DFT results

TiV (space group P-6m2) by PBE → enthalpy of formation 0.20 eV/atom
ZnPbSSe (space group P3m1) by LDA (remark: doubtful: it includes the strain energy of another functional's geometry) → enthalpy of formation -0.46 eV/atom
Sn3GeSi (space group R3m) by PBE → enthalpy of formation 0.09 eV/atom
ordered Ga0.5Al0.5As (space group P3m1) by PBE → enthalpy of formation -0.41 eV/atom
CuSbS2 (space group Pnma) by r2SCAN+rVV10 (remark: doubtful: it includes the strain energy of another functional's geometry) → enthalpy of formation -0.37 eV/atom [experiment: formation enthalpy -126.9 kJ/mol (powder, 298 K, EMF with a Cu+ solid electrolyte)]
LaVO2S (space group P4/mmm) by PBEsol → enthalpy of formation -2.28 eV/atom
CdGeAs2 (space group Amm2) by PBE → enthalpy of formation -0.01 eV/atom [experiment: CdGeAs2 (I-42d): formation enthalpy -64.8 kJ/mol]
Na2NbBiO6 (space group R-3) by r²SCAN (remark: doubtful: it includes the strain energy of another functional's geometry) → enthalpy of formation -1.94 eV/atom
ordered In0.4Ga0.6Sb (space group C2) by SevenNet-l3i5 (machine-learned potential) → enthalpy of formation -0.13 eV/atom
TaC (space group P63/mmc), started as wurtzite by PBEsol → enthalpy of formation -0.44 eV/atom [experiment: TaC (Fm-3m): formation enthalpy -146.5 kJ/mol (298 K)]
Ca2ZnO2Cl2 (space group I4/mmm) by PBEsol → enthalpy of formation -2.30 eV/atom
SrTi2ZrO6 (space group P4/mmm) by r²SCAN (remark: doubtful: it includes the strain energy of another functional's geometry) → enthalpy of formation -3.09 eV/atom